First-principles data

Compound; Space group; System; Functional; Volume per atom [Å^3/atom]; experiment
InGaPAs; Pmm2, orthorhombic; -; PET-OMAD-S (machine-learned potential); 24; -
Fe3NiB2; Fmm2, orthorhombic; -; PET-OMat-S (machine-learned potential); 9; -
W5Mo2N7; P-6m2, hexagonal; -2% uniaxial strain parallel to [0001]; DFT (r2SCAN); 10; -
Hf3Nb2O10; I4/mmm, tetragonal; (001) plane strained biaxially by +1.2%; DFT (r2SCAN); 11; -
TiZrN2; P-6m2, hexagonal; -; PET-OMat-S (machine-learned potential); 11; -
Zn2ZrTiO6; C2/m; -; PET-OMat-S (machine-learned potential); 13; -
NaTiO3; P4mm, tetragonal; -; r2SCAN+rVV10; 13; -
Ga4P3N; Cm, monoclinic; (010) plane strained biaxially by +1.2%; SevenNet-l3i5 (machine-learned potential); 19; -
Cu2NiIn; F-43m; at 10 GPa; DFT (PBEsol); 12; -
rock salt rubidium bromide; Fm-3m, cubic; 1 GPa; PET-MAD-S 1.6 (machine-learned potential); 39; RbBr (Fm-3m) at ambient pressure: volume = 40.65 Å³/atom (diffraction)
W2Se3S; Cm, monoclinic; -; r2SCAN+D3(BJ); 20; -
orthorhombic tridymite (SiO2); C2221; -2% biaxial strain in the (001) plane; PBE+D3(BJ); 13; unstrained SiO2 (C2221): volume = 15.08 Å³/atom (diffraction)
Al4PAsSb2; P1, triclinic; -; DFT (PBE); 26; -
InGa3As2Sb2; Amm2, orthorhombic; (010) plane strained biaxially by +4.5%; PET-OMat-S (machine-learned potential); 30; -
HfZr2Ta5Si4; Cmm2; -; DFT (r2SCAN); 17; -
MgZn3O4; R3m, rhombohedral; (10-10) plane strained biaxially by -1.5%; rigid-ion Morse (force field); 12; -